Crystal; Space group; System; Method; Result; observed
wurtzite HgS; P63mc; -1.2% uniaxial strain along [11-20]; PBE; atomic volume 27.0 Å^3/atom; unstrained HgS (F-43m): volume 25.05 Å³/atom (diffraction)
NbSi4C5; I-4m2, tetragonal; -; BLYP; density of states within about 0.2 eV of the Fermi energy 0.340 states/eV per atom; -